## hexagonal MgMn6Al3As3 (space group P-6m2)
LAK results
density of states within about 0.4 eV of the Fermi level: 0.463 states/eV per atom
spin polarisation near the Fermi level: -19.46 %
largest spin moment on one atom: 2.675 μB

## Si3GeSn2 (space group P3m1), neutral Si vacancy (next to 3 Ge and 1 Si), 24-atom cell, from the pure elements
PBE+D3 results
remark: doubtful: it includes the strain energy of another functional's geometry
defect formation energy: 1.3 eV

## Mo4SSe7 (space group P3m1), neutral Mo vacancy (site 4 of 4), 36-atom cell, from the pure elements
MACE-MPA-0 (machine-learned potential) results
remark: doubtful: it includes the strain energy of another functional's geometry
defect formation energy: 3.8 eV

## tetragonal ordered W0.5Mo0.5O3 (space group P4mm), neutral tungsten-on-molybdenum antisite (W(Mo)), relative to the pure elements, supercell of 32 atoms
PW91 results
defect formation energy: -1.0 eV

## rhombohedral Ga3P3H2 (space group R3m)
PBE+D3(BJ) results
lowest optical phonon at the zone centre (negative if imaginary): 58.33 cm⁻¹

## KBe2BO3F2 (space group R32), neutral Be vacancy, 36-atom cell
DFT (PBE) results
calculated widest gap near the Fermi level: 5.571 eV
calculated gap between filled and empty levels: 0.024 eV
lab value: undoped KBe2BO3F2 (R32): optical gap = 8.43 eV (UV absorption edge)

## orthorhombic GeS (space group Pnma)
rev-vdW-DF2 results
calculated band gap: 1.1 eV
lab value: band gap = 1.65 eV (orthorhombic, direct)

## tetragonal MoGaAs (space group I4mm)
r2SCAN meta-GGA results
remark: doubtful: it includes the strain energy of another functional's geometry
energy of formation: -0.2 eV/atom